Measurements on ZnO (P63mc) find a volume of 11.90 Å³/atom (298 K, diffraction).
Q: What does DFT (LDA) give for ZnO?
A: The cell volume per atom is 11.5 A^3/atom.